{"formula": "trigonal Tl3CuAu2Cl9", "sg": "P-3m1", "xc": "r2SCAN+rVV10", "computed band gap with spin-orbit coupling [eV]": 0.00}
{"formula": "cubic Mg3Bi", "sg": "Pm-3m", "xc": "r2SCAN meta-GGA", "interband ε2 (3 eV)": 14, "interband ε2 (5 eV)": 2.7}
{"formula": "C13H8Br3CuN2O", "sg": "Pc", "xc": "HSE06 hybrid DFT", "computed least direct gap [eV]": 2.62, "computed band gap with spin-orbit coupling [eV]": 2.59}
{"formula": "tetragonal MnCo2", "sg": "I4/mmm", "xc": "r2SCAN meta-GGA", "bulk modulus [GPa]": 179}
{"formula": "hexagonal HfPo", "sg": "P6_3/mmc", "xc": "r2SCAN meta-GGA", "states at the Fermi level [per eV per atom]": 0.28}
{"formula": "Sr2Ni2Ge2N", "sg": "C2/m", "xc": "r2SCAN meta-GGA", "remark": "metallic, and in good metals electrons carry most of the heat", "bulk over shear modulus": 2.29, "longitudinal sound speed [km/s]": 4.20, "transverse sound speed [km/s]": 2.21, "mean sound speed [km/s]": 2.47, "Debye temperature [K]": 274, "minimum lattice thermal conductivity [W/(m K)]": 0.67}
{"formula": "triclinic C10H21Cl2N3OPt", "sg": "P-1", "xc": "HSE06 hybrid DFT", "computed band gap [eV]": 4.97}
{"formula": "cubic LiRhAl2", "sg": "Fm-3m", "xc": "r2SCAN meta-GGA", "absorption of a small sphere in water (400 to 700 nm) [μm²/μm³]": 33, "absorption of a small sphere in water (700 to 1350 nm) [μm²/μm³]": 2.3}
{"formula": "cubic Ca3Y2Si3O12", "sg": "Ia-3d", "xc": "HSE06 hybrid DFT", "computed least direct gap [eV]": 5.67, "computed band gap with spin-orbit coupling [eV]": 5.67}
{"formula": "orthorhombic Pd3CuAg2", "sg": "Cmmm", "xc": "r2SCAN meta-GGA", "interband ε2 (3 eV)": 9.7, "interband ε2 (5 eV)": 4.8}
{"formula": "AcZn2VN4", "sg": "I-42m", "xc": "r2SCAN meta-GGA", "mean Bader basin volume (Zn) [Å³]": 11.1, "mean Bader basin volume (Ac) [Å³]": 20.6, "mean Bader basin volume (V) [Å³]": 7.8, "mean Bader basin volume (N) [Å³]": 13.8}
{"formula": "MgHfV2O6", "sg": "P1", "xc": "r2SCAN+U shifted to the HSE06 gap", "refractive index at 589 nm (at 25° from c)": 2.13, "refractive index at 589 nm (at 62° from b)": 2.16, "refractive index at 589 nm (at 26° from a)": 2.21}
{"formula": "monoclinic Ba2Ru2Ge2C", "sg": "C2/m", "xc": "r2SCAN meta-GGA", "shear modulus [GPa]": 33.1, "Young's modulus [GPa]": 83.9, "Poisson ratio": 0.27, "density [g/cm³]": 6.53, "hydrostatic bulk modulus [GPa]": 58.2, "universal anisotropy index": 0.69}
{"formula": "monoclinic Mg4RhPt", "sg": "C2/m", "xc": "r2SCAN meta-GGA", "mean Bader charge (Mg) [e]": 1.48, "mean Bader charge (Rh) [e]": -2.94, "mean Bader charge (Pt) [e]": -2.98}
{"formula": "two-layer pseudowollastonite (CaSiO3)", "sg": "C2/c", "xc": "r2SCAN meta-GGA", "bulk modulus [GPa]": 89, "lab value": "bulk modulus = 76 GPa (single crystal, single-crystal XRD in diamond anvil cell to 13.6 GPa)"}
{"formula": "cubic Rb2LiYbF6", "sg": "Fm-3m", "xc": "r2SCAN meta-GGA", "distance to the next valence band of its spin [eV]": 0.00, "distance to the valence top of the other spin [eV]": 0.93}
{"formula": "IrInSn", "sg": "F-43m", "xc": "r2SCAN meta-GGA", "permittivity at 633 nm (ε1)": -1.0, "permittivity at 633 nm (ε2)": 7.7}
{"formula": "RbTiIO6", "sg": "P312", "xc": "r2SCAN meta-GGA", "quadrupole coupling size (Ti) [MHz]": 11.9, "highest NQR line (Ti) [MHz]": 2.56, "field gradient Vzz (I) [×10²¹ V/m²]": 0.33, "field gradient's asymmetry (I)": 0.00, "quadrupole coupling size (I) [MHz]": 5.53, "highest NQR line (I) [MHz]": 1.66}
{"formula": "rhombohedral YMnNi2", "sg": "R-3m", "xc": "r2SCAN meta-GGA", "reflectance (450 nm) [%]": 56, "reflectance (550 nm) [%]": 55, "reflectance (633 nm) [%]": 59, "reflectance (650 nm) [%]": 60}
{"formula": "tetragonal FeVO4 (iron orthovanadate)", "sg": "I-4", "xc": "r2SCAN+U", "field gradient Vzz (O) [×10²¹ V/m²]": 4.35, "field gradient's asymmetry (O)": 0.15, "quadrupole coupling size (O) [MHz]": 2.69, "highest NQR line (O) [MHz]": 0.804}
{"formula": "RbCuPdSe5", "sg": "P21/m", "xc": "r2SCAN meta-GGA", "energy above hull [meV/atom]": 0.0, "cohesive energy [eV/atom]": 3.18, "density [g/cm³]": 5.21}
{"formula": "rhombohedral K3SbSeS3", "sg": "R3c", "xc": "r2SCAN with spin–orbit coupling", "valence spin splitting [meV]": 0.00, "conduction spin splitting [meV]": 0.00}
{"formula": "cubic HfZn3", "sg": "Pm-3m", "xc": "r2SCAN meta-GGA", "shear modulus [GPa]": 40.4, "Young's modulus [GPa]": 108, "Poisson ratio": 0.34, "density [g/cm³]": 9.74, "hydrostatic bulk modulus [GPa]": 113, "universal anisotropy index": 5.7}
{"formula": "BaCrCdH6", "sg": "P-6m2", "xc": "r2SCAN meta-GGA", "formation energy [eV per atom]": -0.21}